## Na3LiS4 (space group P-3m1), -2.4% biaxial strain in the (0001) plane
vdW-DF-cx results
electron effective mass: 0.54 m_e

## Fe4CoNi3 (space group I4/mmm, no. 139), +3% uniaxial strain along [001], other dimensions held
MEAM (force field) results
E(ε) − E(0): 9.022 meV per atom
σ (uniaxial, tension positive): 8.176 GPa

## hexagonal boron nitride
r2SCAN+rVV10 results
electron effective mass: 0.54 m_e

## 3R-molybdenum(IV) sulfide (space group R3m, no. 160), +0.75% biaxial strain in the (0001) plane
MACE-MPA-0+D3(BJ) (machine-learned potential) results
E(ε) − E(0): 2.306 meV per atom
mean in-plane stress σ∥ (positive = tensile): 2.762 GPa

## Ge2HfTiO6 (space group I4mm, no. 107)
MACE-MPA-0 (machine-learned potential) results
remark: without LO-TO splitting
maximum zone-center phonon frequency (no LO-TO splitting): 826 cm^-1

## LiNi3Cu3Ga (space group Amm2, no. 38)
r2SCAN+rVV10 results
density of electronic states g(E) within roughly 0.2 eV on either side of the Fermi level: 0.513 states/eV per atom

## DyCrB4 (space group Pbam, no. 55)
PBE results
formation energy: -0.67 eV/atom

## Mg2NCl (magnesium nitride chloride) (space group R-3m, no. 166)
PBEsol results
average volume per atom: 13.8 Å³/atom

## Mg2PBr, nanosheet
HSE06 results
remark: doubtful
ionization energy: 4.85 eV

## Sn (tin) (space group Pm-3m, no. 221)
r2SCAN+D3(BJ) results
remark: doubtful
density of electronic states g(E) within roughly 0.2 eV on either side of the Fermi level: 0.540 states/eV per atom
mean magnitude of the group velocity on the Fermi surface: 13.71 10⁵ m/s

## In5Ga2Sb7 (space group R3m, no. 160)
AM05 results
remark: doubtful: it includes the strain energy of another functional's geometry
formation energy: -0.10 eV/atom

## Ta3Ag (space group Pm-3n)
PBE results
density of electronic states g(E) within roughly 0.2 eV on either side of the Fermi level: 1.448 states/eV per atom

## B1 strontium selenide, at 8 GPa
HSE06@PBE results
theoretical smallest valence-to-conduction band gap at the same k-point: 3.493 eV
observed: SrSe (NaCl structure, Fm-3m) at ambient pressure: smallest direct gap = 4.47 eV (2 K, at X)

## Ba2ZrSnO6 (space group P4/mmm, no. 123)
rigid-ion Morse (force field) results
c44: 89.49 GPa

## Ag2NiSn (space group Pmn21), -2.4% biaxial strain in the (010) plane, other dimensions held
PBEsol results
average nearest-neighbor distance: 2.708 Å
minimum first-shell distance around Ag: 2.712 Å
distance from silver to the furthest atom in its first coordination sphere: 2.903 Å

## GeSe (germanium monoselenide), nanosheet
HSE06@PBE results
EA: 3.23 eV

## trigonal tellurium
PBEsol results
Voigt–Reuss–Hill shear modulus: 24.99 GPa
aggregate Young's modulus Y (VRH): 61.66 GPa
c11: 57.66 GPa
c12: 13.76 GPa
c13: 35.14 GPa
c33: 90.73 GPa
observed: shear modulus = 15.7 GPa (A8), Young's modulus = 41 GPa, C11 = 33 GPa (single crystal), C12 = 9 GPa (single crystal, 293 K, ultrasonic), C13 = 25.7 GPa (single crystal), C33 = 70.8 GPa (trigonal, single crystal, 298 K)

## ScAlO3 (scandium aluminate) (space group R3m, no. 160), +1% uniaxial strain along [11-20]
rigid-ion Morse (force field) results
E(ε) − E(0): 0.699 meV per atom
σ (uniaxial, tension positive): 2.160 GPa

## In3Se2S, nanosheet
PBE results
remark: doubtful
EA: 4.52 eV

## ordered In2S1.5Se1.5 (space group P2/m, no. 10)
PBEsol+D3(BJ) results
remark: doubtful: it includes the strain energy of another functional's geometry
formation energy: -0.55 eV/atom

## defect chalcopyrite cadmium gallium telluride
PBEsol results
Voigt–Reuss–Hill shear modulus: 17.42 GPa
aggregate Young's modulus Y (VRH): 43.88 GPa
c11: 44.39 GPa
c12: 18.83 GPa
c13: 25.32 GPa

## ordered Ga0.75Al0.25As (space group Cm, no. 8)
GFN1-xTB (tight binding) results
average volume per atom: 23.4 Å³/atom

## W4Mo3 (space group Fmmm, no. 69)
PBEsol results
density of electronic states g(E) within roughly 0.2 eV on either side of the Fermi level: 0.535 states/eV per atom

## 1T-platinum ditelluride, -1% biaxial strain in the (10-10) plane
MACE-MPA-0 (machine-learned potential) results
min. optical phonon freq. at Γ (imag. as negative): 98.38 cm^-1

## La2ScAlO6 (space group C2/m), +1.5% biaxial strain in the (100) plane
PBEsol results
theoretical smallest valence-to-conduction band gap at the same k-point: 3.852 eV

## ordered Hf0.75Zr0.25O2 (space group P-4m2, no. 115)
PBE results
remark: doubtful
orientationally averaged effective hole mass (harmonic average): 1.284 m_e

## Ge5Sn (space group R32, no. 155)
PBE results
average volume per atom: 20.8 Å³/atom

## Sr3ZrTi2O9 (space group P4/mmm, no. 123)
rigid-ion Morse (force field) results
bulk modulus B0: 173 GPa

## BaEuSn2O6 (space group P4/mmm, no. 123)
PBEsol results
net magnetization: 0.68 μB per atom

## ordered Cd0.25Zn0.75Te (space group P-4m2, no. 115)
r2SCAN+D3(BJ)-ATM results
formation energy: -0.53 eV/atom

## In2Mn2N3Cl3 (space group P-6m2), on the lattice of Y2Mn2N3Cl3
PBE results
average nearest-neighbor distance: 2.274 Å
⟨d⟩ from the In site to its 3 NNs: 2.298 Å

## FePt (iron platinum) (space group R-3m, no. 166)
PBEsol results
crystal density: 15.44 g/cc
average nearest-neighbor distance: 2.659 Å
unit-cell edge length a: 2.686 Å
cell parameter along the c axis: 12.96 Å
⟨d⟩ from the Pt site to its 12 NNs: 2.673 Å
observed: FePt (P4/mmm): density = 15.5 g/cm³ (equiatomic permanent-magnet alloy)